Simulation summary

Calculations on the (001) surface of Ni3Ga4 (C2/m) (9.1 Å film) with DFT (PBE) (remark: doubtful: it includes the strain energy of another functional's geometry) yield a surface energy of 1.07 J m-2.
With DFT (PBEsol), we obtain for cubic Be4TiV (F-43m, no. 216) a unit-cell parameter a of 6.256 Å.
With HSE06 hybrid DFT, we obtain for a free-standing 2D crystal of 2H-WSSe (1 ML) (remark: doubtful) an electron affinity (EA) of 3.11 eV.
With DFT (PBEsol), we obtain for the V_C^0 defect in trigonal Nb2CN (P-3m1, no. 164) (36-atom simulation cell, +2% equibiaxial strain parallel to (0001)) an average nearest-neighbor outward relaxation at the defect site of 0.043 Å and a largest host-atom relaxation distance of 0.101 Å.
Calculations on a film, in (0001) orientation, of TaGe2 (tantalum digermanide) (thickness ≈ 9 Å, Al substituted for the outermost Ge) with DFT (PBE) yield a N(E) within ~0.2 eV of E_F of 0.629 states/eV per atom.
With DFT (PBEsol), we obtain for the V_Ge^0 defect (next to 7 Co, 3 Ge and 3 Si) in monoclinic Co2GeSi (P21, no. 4) (32 atoms per supercell) (remark: doubtful: the moment doesn't fit the electron count, so bands are partly filled on this k-mesh) a total spin moment per cell of 3.349 μB and a max. atomic spin moment m_s of 0.548 μB.
With DFT (PBEsol), we obtain for a (1 0 0) slab of tetragonal PtCuAl4 (I422, no. 97) (d_slab = 9.1 Å) (remark: doubtful) a N(E) within ~0.2 eV of E_F of 0.340 states/eV per atom.
Calculations on the As_Te defect in pyrite-type rhodium ditelluride (1/16 substitution) with DFT (PBEsol) yield a N(E) within ~0.4 eV of E_F of 0.602 states/eV per atom.
With r2SCAN meta-GGA, we obtain for Cl substituting for S in LaCuOS (P4/nmm) (1 in 8) a ΔE_sub of 0.94 eV.
With SevenNet-l3i5 (machine-learned potential), we obtain for corundum-type titanium sesquioxide (R-3c, no. 167) a formation energy of -2.91 eV per atom. As measured, it has a formation enthalpy of -1520.9 kJ/mol (β, 298 K).
Calculations on monoclinic Nb2W3 (C2/m, no. 12) with DFT (PBEsol) yield a N(E) within ~0.2 eV of E_F of 0.494 states/eV per atom.
Calculations on monoclinic W2MoS3Se3 (Cm, no. 8) with PET-OMAD-S+D3(BJ) (machine-learned potential) (remark: without LO-TO splitting) yield a highest phonon wavenumber at q = 0 (without LO–TO splitting) of 430 cm⁻¹.
Calculations on a (0 1 0) slab of monoclinic Al4P3As (Cm, no. 8) (d_slab = 9.8 Å) with PBE+D3(BJ) (remark: doubtful: it includes the strain energy of another functional's geometry) yield a surface energy of 1.16 J m-2.
With Tersoff (force field), we obtain for wurtzite beryllia a V/N of 7.4 Å3/atom. When it is measured, the volume is 6.90 Å³/atom (diffraction).
With DFT (PBE), we obtain for a (11-20) slab of hexagonal CoAg (P-6m2, no. 187) (d_slab = 6.7 Å) a N(E) within ~0.2 eV of E_F of 1.132 states/eV per atom, a degree of spin polarisation around E_F of -75.53 % and a max. atomic spin moment m_s of 1.820 μB.
Calculations on the As_P defect in antifluorite diiridium phosphide (1/8 substitution) with PET-OMAD-S (machine-learned potential) yield a ΔE_sub of 1.63 eV.